In experiments on Be2C (Fm-3m), a = 4.33 Å (diffraction). PBE+D3 gives beryllium carbide (Be2C) in Fm-3m, #225 a lattice parameter a of 4.274 Å.
LAK gives BiO12P3Pb3 in Cc, #9 a lattice parameter a of 10.525 Å, a unit-cell edge length b of 14.855 Å, a c-axis length of 9.102 Å and an angle β between lattice vectors a and c of 125.25 °.
DFT (LDA) predicts that beta-uranium trioxide in P2_1, #4 (remark: it relaxed far from the starting structure) has a lattice parameter a of 3.979 Å, a unit-cell edge length b of 14.067 Å, a c-axis length of 9.947 Å and an angle β between lattice vectors a and c of 99.18 °.
Experimentally, Bi4Pb7Se13 (C2/m) has a = 13.991, b = 4.262, c = 23.432 Å (300 K, on the paper's own axes). AM05 gives Bi4Pb7Se13 in C2/m, #12 a lattice parameter a of 14.078 Å, a unit-cell edge length b of 4.217 Å, a c-axis length of 23.634 Å and an angle β between lattice vectors a and c of 96.68 °.
Measurements on GaNi2Ti (Fm-3m) find a = 5.88 Å (diffraction). r²SCAN0 predicts that Heusler GaNi2Ti has a lattice parameter a of 5.805 Å.
Measurements on ZnGeAs2 (I-42d) find a = 5.672, c = 11.153 Å (chalcopyrite, 298 K). r²SCAN+D4 gives chalcopyrite zinc germanium arsenide a lattice parameter a of 5.652 Å and a c-axis length of 11.156 Å.
In the lab, Au2Ho (I4/mmm) shows a = 3.677, c = 8.942 Å (diffraction). DFT-PBE predicts that Au2Ho in I4/mmm, #139 has a lattice parameter a of 3.729 Å and a c-axis length of 9.038 Å.
In the lab, TlHgCl3 (Pnma) shows a = 9.16, b = 4.355, c = 14.04 Å (powder X-ray diffraction, on the paper's own axes). DFT-r2SCAN gives TlHgCl3 in Pnma a lattice parameter a of 9.260 Å, a unit-cell edge length b of 4.381 Å and a c-axis length of 14.069 Å.
DFT-r2SCAN predicts that BaLa2In2S7 in Pbam has a lattice parameter a of 11.701 Å, a unit-cell edge length b of 12.516 Å and a c-axis length of 4.096 Å.
When AuITe (P21/c) is measured, a = 7.313, b = 7.624, c = 7.255 Å (crystal structure determination, on the paper's own axes). revTPSS gives AuITe in P2_1/c, #14 a lattice parameter a of 7.798 Å, a unit-cell edge length b of 7.652 Å, a c-axis length of 7.280 Å and an angle β between lattice vectors a and c of 105.28 °.
When Hf3Si2 (P4/mbm) is measured, a = 7 Å (U3Si2 type). optB86b-vdW predicts that Hf3Si2 in P4/mbm, #127 has a lattice parameter a of 7.008 Å and a c-axis length of 3.632 Å.
When TiN (Fm-3m) is measured, a = 4.225 Å (NaCl type (B1)). optB88-vdW predicts that titanium nitride (TiN) has a lattice parameter a of 4.243 Å.